Calculated properties

| Formula | Space group | Case | Method | Result | measured |
|---|---|---|---|---|---|
| TiSnS$_3$Se | No. 156 | bromine incorporated on the selenium sublattice, 1 in every 4 substituted | r2SCAN+D3(BJ) | lattice constant a 3.578 Å; lattice constant c 11.96 Å; mean distance from the doped site to its 3 nearest neighbours 2.689 Å; change in volume per atom 0.254 % | - |
| In$_3$Ga$_2$P$_3$As$_2$ | No. 8 | lead incorporated on the indium sublattice (site 2 of 3), 1 in every 9 substituted | PBE | lattice constant a 7.256 Å; lattice constant b 4.188 Å; lattice constant c 17.16 Å; mean distance from the doped site to its 4 nearest neighbours 2.719 Å; change in volume per atom 1.862 % | - |
| Sc5Al3N8 | Cmm2 | - | PBEsol | lattice constant a 6.111 Å; lattice constant b 8.732 Å; lattice constant c 6.107 Å | - |
| indium gallium aluminum nitride InGa$_3$Al$_2$N$_6$ | No. 8 | - | r2SCAN | lattice constant a 11.85 Å; lattice constant b 3.208 Å; lattice constant c 7.644 Å; β of the conventional cell 105.0 ° | - |
| hafnium niobium carbide HfNbC$_2$ | No. 156 | - | PBE | lattice constant a 3.209 Å; lattice constant c 5.309 Å | - |
| gallium monotelluride | - | ultrathin sheet | PBEsol | lattice constant a 4.051 Å; height between the outermost atoms 4.989 Å | - |
| molybdenum monophosphide | No. 194 | - | PBEsol | lattice constant a 3.204 Å; lattice constant c 12.74 Å | - |
| BaMgBO$_3$F | No. 174 | - | PBE | lattice constant a 5.205 Å; lattice constant c 4.141 Å; density 4.093 g/cm³; mean distance to the nearest neighbour 1.774 Å; mean distance from Mg to its 5 nearest neighbours 2.028 Å | - |
| germanium(IV) selenide | No. 164 | - | rev-vdW-DF2 | lattice constant a 3.624 Å; lattice constant c 6.061 Å | - |
| ScGaO3 | C2/m | N substituting for O (next to 1 Ga and 2 Sc), 5.56% N | PBEsol | lattice constant a 12.78 Å; lattice constant b 3.171 Å; lattice constant c 5.973 Å; mean distance from the doped site to its 3 nearest neighbours 2.032 Å; change in volume per atom 0.677 % | - |
| elemental silicon clathrate VIII | - | substitutional gallium atom (site 2 of 4), 1 in every 46 substituted | PBE | lattice constant a 10.12 Å; mean distance from the doped site to its 4 nearest neighbours 2.443 Å; change in volume per atom 0.449 % | - |
| ordered Si$_{0.5}$Ge$_{0.25}$Sn$_{0.25}$ | No. 6 | (010) biaxial strain ε = +1.5% (a {11-20} plane of the underlying hexagonal structure) | PBE | lattice constant a 7.239 Å; lattice constant b 4.088 Å; lattice constant c 7.274 Å | - |
| half-Heusler MnPtSn | No. 216 | - | PBEsol | lattice constant a 6.121 Å | a = 6.263 Å (diffraction) |
| Hf2ZrTiO8 | Cm | - | PBE | lattice constant a 11.14 Å; lattice constant b 3.974 Å; lattice constant c 7.912 Å | - |
| indium gallium aluminum phosphide In$_2$Ga$_3$AlP$_6$ | No. 8 | silicon incorporated on the phosphorus sublattice (site 6 of 6), 16.7% Si-doped | PBEsol | lattice constant a 20.80 Å; lattice constant b 3.878 Å; lattice constant c 6.585 Å; mean distance from the doped site to its 4 nearest neighbours 2.457 Å; change in volume per atom 1.380 % | - |
| Zr$_2$CN | No. 123 | - | PBEsol | lattice constant a 3.261 Å; lattice constant c 4.609 Å; density 7.061 g/cm³; mean distance to the nearest neighbour 2.305 Å; shortest distance between two atoms 2.305 Å | - |
| BiCuSeO | No. 129 | - | PBE | lattice constant a 3.955 Å; lattice constant c 9.098 Å; density 8.576 g/cm³; mean distance to the nearest neighbour 2.440 Å; shortest distance between two atoms 2.351 Å | a = 3.921, c = 8.913 Å (298 K), density = 8.9 g/cm³ (ZrCuSiAs type, 298 K, theoretical density from lattice parameters) |
| La2Ni2In | P4/mbm | - | r2SCAN | lattice constant a 7.627 Å; lattice constant c 3.868 Å; density 7.528 g/cm³; mean distance to the nearest neighbour 2.799 Å; shortest distance between two atoms 2.535 Å | a = 7.645, c = 3.891 Å (tetragonal Mo2FeB2 type, single crystal, powder XRD) |
| yttrium scandium indium nitride YScInN$_3$ | No. 44 | - | PBE | lattice constant a 3.344 Å; lattice constant b 4.746 Å; lattice constant c 9.936 Å | - |
| Cu2ZnHfS4 | I-4 | Ag substituting for Cu (site 1 of 2), 1 in 8 | PBEsol | lattice constant a 5.359 Å; lattice constant c 10.88 Å; mean distance from the doped site to its 4 nearest neighbours 2.474 Å; change in volume per atom 1.614 % | - |
| tungsten molybdenum silicide W$_2$MoSi$_6$ | No. 21 | niobium incorporated on the tungsten sublattice, 25% Nb-doped | PBE | lattice constant a 4.657 Å; lattice constant b 8.086 Å; lattice constant c 6.592 Å; mean distance from the doped site to its 10 nearest neighbours 2.653 Å; change in volume per atom 1.216 % | - |
| gadolinium cobalt boride GdCo$_3$B$_2$ | No. 191 | carbon incorporated on the boron sublattice, 8.33% C-doped | LDA | lattice constant a 4.922 Å; lattice constant c 2.932 Å; mean distance from the doped site to its 6 nearest neighbours 1.975 Å; change in volume per atom -0.413 % | - |
| vanadium molybdenum oxide V$_3$MoO$_8$ | No. 71 | - | PBEsol | lattice constant a 5.645 Å; lattice constant b 6.481 Å; lattice constant c 6.559 Å; density 5.214 g/cm³; mean distance to the nearest neighbour 1.921 Å; mean distance from V to its 6 nearest neighbours 1.930 Å | - |
| magnesium tin selenide Mg$_2$SnSe$_3$ | No. 71 | gallium incorporated on the tin sublattice, 1 in every 5 substituted | r2SCAN | lattice constant a 3.986 Å; lattice constant b 5.646 Å; lattice constant c 12.06 Å; mean distance from the doped site to its 6 nearest neighbours 2.853 Å; change in volume per atom -2.118 % | - |
| ordered W$_{0.5}$Mo$_{0.5}$Si$_2$ | No. 3 | niobium incorporated on the molybdenum sublattice (site 1 of 2), 1 in every 6 substituted | PBEsol | lattice constant a 6.570 Å; lattice constant b 4.606 Å; lattice constant c 7.968 Å; mean distance from the doped site to its 10 nearest neighbours 2.628 Å; change in volume per atom 0.618 % | - |
| C15 HfV$_2$ | No. 227 | tungsten incorporated on the hafnium sublattice, 25% W-doped | r2SCAN | lattice constant a 7.203 Å; mean distance from the doped site to its 16 nearest neighbours 2.988 Å; change in volume per atom -3.572 % | - |
| intermetallic TiCuAl | No. 156 | - | PBE | lattice constant a 2.775 Å; lattice constant c 6.743 Å | - |
| WSeTe | No. 8 | vanadium incorporated on the tungsten sublattice (next to 1 Se and 5 Te), 1 in every 8 substituted | PBE+D3(BJ) | lattice constant a 27.18 Å; lattice constant b 3.393 Å; lattice constant c 5.866 Å; mean distance from the doped site to its 6 nearest neighbours 2.629 Å; change in volume per atom -0.320 % | - |
| tetragonal strontium titanium trioxide | No. 140 | vanadium incorporated on the titanium sublattice, 1 in every 8 substituted | PBEsol | lattice constant a 5.485 Å; lattice constant c 7.795 Å; mean distance from the doped site to its 6 nearest neighbours 1.908 Å; change in volume per atom -0.658 % | - |
| Sc3Zr3FeTe2 | Amm2 | - | PBE | lattice constant a 3.632 Å; lattice constant b 13.43 Å; lattice constant c 7.918 Å; density 6.186 g/cm³; mean distance to the nearest neighbour 2.822 Å; mean distance from Zr to its 2 nearest neighbours 2.718 Å | - |
| intermetallic NaHg$_2$ | - | (10-10)-oriented film, approximately 14 Å thick | PBE | lattice constant a 3.319 Å; lattice constant b 5.189 Å; mean distance to the nearest neighbour 3.152 Å; height between the outermost atoms 12.49 Å | - |
| FeSbO4 | Cmmm | F substituting for O (next to 1 Fe and 2 Sb), 1 in 16 | r2SCAN | lattice constant a 6.417 Å; lattice constant b 6.752 Å; lattice constant c 3.128 Å; mean distance from the doped site to its 3 nearest neighbours 2.169 Å; change in volume per atom 1.711 % | - |